DFT results

gamma′-Fe4N in Pm-3m
functional: LAK
spin contribution to the Fe magnetic moment: 3.15 μ_B
measured: ordered moment = 2.98 μB (fcc, for Fe, 300 K, one of two Fe sublattices)

Ba2BiInSe5 in Cmc21
functional: B3LYP
computed band gap: 2.13 eV
measured: band gap = 1.4 eV

Ba2B6O9(OH)4 in P21
functional: optB88-vdW
cell length a: 6.838 angstrom
lattice parameter b: 8.745 angstrom
unit-cell parameter c: 8.462 angstrom
beta: 100.69 deg

ScAlO3 perovskite in Pnma
functional: DFT-r2SCAN
bulk elastic modulus: 229 GPa
measured: bulk modulus = 218 GPa (isothermal equation of state from diffraction to 5.2 GPa)

orthorhombic lithium metagallate in Pna2₁
functional: DFT-HSE06
volume per atom: 10.8 Å3/atom
measured: volume = 10.75 Å³/atom (diffraction)

alpha-diiron trioxide
functional: r2SCAN0
bulk elastic modulus: 238 GPa
measured: bulk modulus = 228 GPa (hematite, isothermal, pressure derivative assumed 4, XRD)

sodalite-type WAl₆Ca₄O₁₆ in I4̄3m
functional: r2SCAN+rVV10
bulk elastic modulus: 90 GPa
measured: WAl6Ca4O16 (sodalite type): bulk modulus = 59 GPa

CeNiC2 in Amm2
functional: r2SCAN+D3
spin contribution to the Ce magnetic moment: 0.74 μ_B
measured: ordered moment = 0.25 μB (orthorhombic CeNiC2 type, for Ce, neutron diffraction)

Bi2Fe4O9 in Pbam
functional: PBE+D3
remark: D3 may have made this false; in its own antiferromagnetic order
net magnetic moment μ: 0.00 μ_B/atom

monoclinic MnCoNiLi₃O₆ in C2
functional: vdW-DF2
spin contribution to the Ni magnetic moment: 1.47 μ_B
spin contribution to the Mn magnetic moment: 2.44 μ_B

cementite (triiron carbide)
functional: vdW-DF2
cell length a: 5.125 angstrom
lattice parameter b: 6.885 angstrom
unit-cell parameter c: 4.618 angstrom
measured: a = 5.085, b = 6.736, c = 4.514 Å (4 K, diffraction, on the paper's own axes)

monoclinic In₃AgK₂Se₆ in C2/c, geometry from r2SCAN plus rVV10 nonlocal correlation
functional: G0W0 and the Wannier-Mott model, for the lowest exciton, which may be dark or indirect
remark: with the binding by the Wannier–Mott model
computed Eg,opt: 2.44 eV